Calculated properties

PtNi₃GeSi₃ [Pm]
functional: SevenNet-l3i5 (machine-learned potential)
remark: without LO-TO splitting
highest Γ-point phonon frequency: 389 1/cm

HfZrTi2Si4 [Pmmm]
functional: PET-MAD-S 1.6 (machine-learned potential)
remark: without LO-TO splitting
highest Γ-point phonon frequency: 360 1/cm

ordered Cd₀.₅Zn₀.₅Se [P6₃mc]
functional: PET-MAD-S 1.6 (machine-learned potential)
remark: without LO-TO splitting
highest Γ-point phonon frequency: 233 1/cm

hexagonal GaP
functional: GFN1-xTB (tight binding)
remark: without LO-TO splitting
highest Γ-point phonon frequency: 314 1/cm
observed: GaP (zinc blende, F-43m): highest zone-centre phonon = 367 cm⁻¹ (Raman spectroscopy)

zinc-blende GaBi [F-43m]
functional: r2SCAN
remark: without LO-TO splitting
highest Γ-point phonon frequency: 183 1/cm

BaFe₂HfO₆ [P4/mmm]
functional: MACE-MPA-0 (machine-learned potential)
remark: without LO-TO splitting
highest Γ-point phonon frequency: 640 1/cm

LiNiSn₂ [P3̄m1]
functional: PBEsol
remark: without LO-TO splitting
highest Γ-point phonon frequency: 355 1/cm

PtS₂, 2D form
functional: PBE
remark: without LO-TO splitting
highest Γ-point phonon frequency: 325 1/cm

InGa₂PAs₂ [P3m1], +3% strain applied along the [112̄0] axis
functional: GFN1-xTB (tight binding)
remark: without LO-TO splitting
highest Γ-point phonon frequency: 331 1/cm

FeSi-type OsSi [P2₁3]
functional: PBEsol
remark: without LO-TO splitting
highest Γ-point phonon frequency: 478 1/cm

HgMnSi [F-43m], on the lattice of AuMnSi
functional: PBE
remark: without LO-TO splitting
highest Γ-point phonon frequency: 245 1/cm

SnGeO4 [Cmmm], +2% biaxial strain in the (001) plane
functional: PBEsol+D3(BJ)
remark: without LO-TO splitting
highest Γ-point phonon frequency: 745 1/cm

MoWO₅ [Amm2]
functional: CHGNet 0.3.0 (machine-learned potential)
remark: without LO-TO splitting
highest Γ-point phonon frequency: 784 1/cm

La₂PbSnS₆ [I4/m]
functional: MACE-MPA-0 (machine-learned potential)
remark: without LO-TO splitting
highest Γ-point phonon frequency: 350 1/cm

GaBP2 [P-4m2]
functional: PET-OMat-S (machine-learned potential)
remark: without LO-TO splitting
highest Γ-point phonon frequency: 663 1/cm

ordered CuCl₀.₅Br₀.₅ [Amm2]
functional: PET-MAD-S 1.6 (machine-learned potential)
remark: without LO-TO splitting
highest Γ-point phonon frequency: 202 1/cm

SnSi₅Ge₆ [C2]
functional: PBEsol
remark: without LO-TO splitting
highest Γ-point phonon frequency: 401 1/cm

4H-ZnS, biaxially strained by +0.8% in the (0001) plane
functional: Stillinger-Weber (force field)
remark: without LO-TO splitting
highest Γ-point phonon frequency: 471 1/cm
observed: unstrained ZnS (F-43m): highest zone-centre phonon = 276.9 cm⁻¹ (inelastic neutron scattering at room temperature)

PbSnSTe [Pmm2]
functional: PBEsol
remark: without LO-TO splitting
highest Γ-point phonon frequency: 148 1/cm

Fe₂Co₂Pd [R3m]
functional: MACE-MPA-0 (machine-learned potential)
remark: without LO-TO splitting
highest Γ-point phonon frequency: 229 1/cm

MoSSe, 2D form, ε_biax = +1.2% in plane
functional: Stillinger-Weber (force field)
remark: without LO-TO splitting
highest Γ-point phonon frequency: 488 1/cm

Th₂N₂Te [I4/mmm]
functional: r2SCAN
remark: without LO-TO splitting
highest Γ-point phonon frequency: 537 1/cm

β-LiAlH₄
functional: PBEsol+D3(BJ)
remark: without LO-TO splitting
highest Γ-point phonon frequency: 1738 1/cm
observed: LiAlH4 (alpha, monoclinic, P21/c): highest zone-centre phonon = 1829 cm⁻¹ (powder, 300 K, Raman spectroscopy)

Pb₂ZrSnO₆ [P4/mmm]
functional: PBE
remark: without LO-TO splitting
highest Γ-point phonon frequency: 715 1/cm

Hf₃Zr₃CN₅ [Cm]
functional: PET-MAD-S 1.6 (machine-learned potential)
remark: without LO-TO splitting
highest Γ-point phonon frequency: 667 1/cm

Ga₇AlN₂Sb₆ [R3m]
functional: MACE-MPA-0 (machine-learned potential)
remark: without LO-TO splitting
highest Γ-point phonon frequency: 529 1/cm

Sc2ZrN2S2 [P-6m2]
functional: MACE-MPA-0 (machine-learned potential)
remark: without LO-TO splitting
highest Γ-point phonon frequency: 586 1/cm

1T-PdTe₂, -3% equibiaxial strain in (0001), other strain components zero
functional: PBEsol
remark: without LO-TO splitting
highest Γ-point phonon frequency: 197 1/cm

hcp La [P63/mmc], -0.8% biaxial strain in the (0001) plane
functional: r2SCAN
remark: without LO-TO splitting
highest Γ-point phonon frequency: 60 1/cm

MgGa₂P₂ [P6₃/mmc]
functional: PET-OMAD-S (machine-learned potential)
remark: without LO-TO splitting
highest Γ-point phonon frequency: 307 1/cm

YSc₃In₃N₇ [I4mm]
functional: PBE
remark: without LO-TO splitting
highest Γ-point phonon frequency: 634 1/cm

AgCuPdSn [Pm]
functional: SevenNet-0 (machine-learned potential)
remark: without LO-TO splitting
highest Γ-point phonon frequency: 172 1/cm